Simulation summary

Compound & Symmetry & Case & measured & Theory & Calculated band gap [eV] \\
\hline
SrO$_2$ & Pnma, orthorhombic & -1.6% biaxial strain in the (001) plane & - & TPSSh & 4.01 \\
InAl4PSb4 & R3m & - & - & HLE16 & 0.21 \\
MnP-type NiSi & Pnma & +5.4% shear strain between [001] and [100] & unstrained NiSi (Pnma): band gap 0 eV (a metal, no gap) & OFR2 & 0.00 \\
monoclinic Ga2S3 & Cc & +3.6% biaxial strain in the (001) plane, other dimensions held & unstrained Ga2S3 (Cc): band gap 2.8 eV & DFT-HSE06 & 2.88 \\
Ta$_2$N$_2$SO & P$\bar{1}$, triclinic & - & - & BEEF-vdW & 0.56 \\
LuMn$_2$Ge$_2$ & I4/mmm, tetragonal & - & - & PBEsol+DMFT & 0.00 \\
γ′-Ni$_3$Al & - & +0.8% uniaxial strain along [111] & unstrained Ni3Al (Cu3Au type, Pm-3m): band gap 0 eV (a metal, no gap) & DFT-HSE06 & 0.00 \\
Cd$_2$Hg$_2$Se$_3$Te & R3m, rhombohedral & - & - & DFT-PBEsol & 0.00 \\